DFT results

rev-vdW-DF2 gives HfF4 (space group P2/c) a volume of 12 Å³/atom. When HfF4 (C2/c) is measured, the volume is 11.89 Å³/atom (diffraction).
Stillinger-Weber (force field) gives CdHgTe2 (space group P3m1) (+0.5% uniaxial strain parallel to [11-20]) a lowest optical phonon at the zone centre (negative if imaginary) of 45.23 cm⁻¹.
DFT (PBEsol) gives beta-Mg2P2O7 (space group C2/m) (+1.6% biaxial strain in the (001) plane) a longest distance from P to its first shell of neighbours of 1.585 Å and a strain normal to the (001) plane of -1.365 %.
DFT (LDA) predicts that InGaAl2N4 (space group Pm) has a hole mass (harmonic mean over directions) of 0.575 m_e.
hybrid DFT (HSE06) predicts that Li5TaO5 (space group C2/m) has a theoretical band gap of 5.3 eV.
DFT (PBE) gives Ag3In (space group Pm-3m) (in the Mg3In lattice) (remark: without LO-TO splitting) a top optical phonon of 76 cm-1.
PBE0@PBE predicts that MoSTe (space group Cm) has a theoretical smallest direct gap of 2.119 eV.
PET-OMat-S (machine-learned potential) gives Co6ZrVGe5 (space group P-6m2) a lowest optical phonon at the zone centre (negative if imaginary) of -86.97 cm⁻¹.
PBE+D3(BJ) gives Mo3ReS8 (space group Pmm2) (-1% biaxial strain in the (010) plane) a volume of 17 Å³/atom.
Tersoff (force field) predicts that Ge4Si (space group C2/m) (+1.6% (100) biaxial strain) has an energy relative to the unstrained cell of 6.168 meV/atom and a mean in-plane stress, positive in tension of 2.722 GPa.
PBE0 predicts that MgZnSc4O8 (space group F-43m) (+2.4% uniaxial strain parallel to [001]) has a theoretical smallest direct gap of 6.064 eV.
RPBE predicts that spinel LiTi2O4 (space group Fd-3m) (-1.5% (001) biaxial strain) has a volume of 11 Å³/atom. As measured, unstrained LiTi2O4 (Fd-3m) has a volume of 10.55 Å³/atom (diffraction).